Simulation summary

Formula, Symmetry, System, Functional, Result, observed
cubic perovskite lead hafnate, -, -, DFT-PBE, calculated band gap 2.42 eV, "PbHfO3 (perovskite, Pbam): band gap = 3.4 eV (optical measurement)"
LiMnO₂ (lithium manganese(III) oxide), "Fddd, no. 70", -, DFT (LDA), magnetic moment 0.00 μB/atom, -
ordered Si₀.₅Ge₀.₅, "R3̄m, no. 166", +0.5% strain applied along the [0001] axis, DFT (LDA), mean transverse strain -0.086 %, -
MgZnGeO₄, "Imma, no. 74", -1% strain applied along the [100] axis, rigid-ion Morse (force field), "energy relative to the unstrained cell 0.901 meV/atom; uniaxial stress, positive in tension -2.802 GPa", -